{"compound": "monoclinic SnSiO4", "space_group": "C2, #5", "method": "PBE", "volume per atom [Å³/atom]": 18.4}
{"compound": "orthorhombic LuZrNO2", "space_group": "Pmma, #51", "method": "PBEsol", "volume per atom [Å³/atom]": 13.6}
{"compound": "Cu2ZnGeSe4", "space_group": "I-4", "system": "-1.5% biaxial strain in the (100) plane", "method": "LDA", "volume per atom [Å³/atom]": 20.4, "expt.": "unstrained Cu2ZnGeSe4 (I-42m): volume 21.73 Å³/atom (diffraction)"}
{"compound": "TiPI", "space_group": "P3m1", "system": "at 1 GPa", "method": "rVV10", "volume per atom [Å³/atom]": 24.5}
{"compound": "trigonal Na2CuClBr2", "space_group": "P3m1, #156", "method": "RPBE+D3", "volume per atom [Å³/atom]": 23.4}
{"compound": "CoNi2Si6", "space_group": "Immm", "method": "GFN1-xTB (tight binding)", "volume per atom [Å³/atom]": 14.4}
{"compound": "trigonal Ga4TeSe2S", "space_group": "P3m1, #156", "method": "MACE-MPA-0+D3(BJ) (machine-learned potential)", "volume per atom [Å³/atom]": 25.2}
{"compound": "LiBiCr4O8", "space_group": "I-4m2", "method": "SevenNet-l3i5 (machine-learned potential)", "remark": "doubtful", "volume per atom [Å³/atom]": 11.9}
{"compound": "hexagonal WS2 (tungsten disulfide)", "space_group": "P63/mmc, #194", "system": "(0001) plane strained biaxially by -1.2%", "method": "LDA", "volume per atom [Å³/atom]": 16.7, "expt.": "unstrained WS2 (P63/mmc): volume 17.68 Å³/atom (diffraction)"}
{"compound": "CuAl2", "space_group": "I4/mmm", "method": "PBE+D3(BJ)", "volume per atom [Å³/atom]": 14.0, "expt.": "CuAl2 (I4/mcm): volume 14.96 Å³/atom (diffraction)"}
{"compound": "monoclinic AuAl2Bi2", "space_group": "C2/c, #15", "method": "MACE-MPA-0 (machine-learned potential)", "volume per atom [Å³/atom]": 24.5}
{"compound": "RbBe2BO3F2", "space_group": "R32", "method": "PET-OMat-S+D3(BJ) (machine-learned potential)", "volume per atom [Å³/atom]": 12.6, "expt.": "volume 12.53 Å³/atom (293 K, diffraction)"}
{"compound": "quaternary Heusler MnFeCoSi", "method": "LDA", "volume per atom [Å³/atom]": 10.3}
{"compound": "matlockite (PbFCl)", "method": "LDA", "volume per atom [Å³/atom]": 18.9, "expt.": "volume 20.31 Å³/atom (diffraction)"}
{"compound": "rhombohedral Ta7Co6", "space_group": "R-3m, #166", "method": "SevenNet-0 (machine-learned potential)", "volume per atom [Å³/atom]": 14.4}
{"compound": "L12 FePd3", "method": "CHGNet 0.3.0 (machine-learned potential)", "volume per atom [Å³/atom]": 14.6}
{"compound": "trigonal Ti2SeTe3", "space_group": "P3m1, #156", "method": "r2SCAN+rVV10", "volume per atom [Å³/atom]": 26.9}
{"compound": "Rb2FBr", "space_group": "P4/mbm", "method": "r2SCAN", "volume per atom [Å³/atom]": 30.5}
{"compound": "monoclinic TaNbO5", "space_group": "Pm, #6", "system": "[100] axis strained uniaxially by +2%", "method": "PET-MAD-S 1.6 (machine-learned potential)", "volume per atom [Å³/atom]": 13.9}
{"compound": "beta-tin Ge", "space_group": "I41/amd", "method": "LDA", "volume per atom [Å³/atom]": 18.5, "expt.": "Ge (Fd-3m): volume 22.64 Å³/atom (298 K, diffraction)"}
{"compound": "hexagonal La2Y2Si3", "space_group": "P-6m2, #187", "system": "pressure: 4.5 GPa", "method": "r2SCAN", "volume per atom [Å³/atom]": 29.3}
{"compound": "orthorhombic In3NAs2", "space_group": "Imm2, #44", "system": "(001) plane strained biaxially by +2%", "method": "PBEsol", "volume per atom [Å³/atom]": 23.4}
{"compound": "GeBiSbTe4", "space_group": "I-4m2", "method": "PET-OMAD-S (machine-learned potential)", "volume per atom [Å³/atom]": 31.6}
{"compound": "tetragonal Al3PAs2", "space_group": "I-4m2, #119", "method": "PBE", "volume per atom [Å³/atom]": 22.6}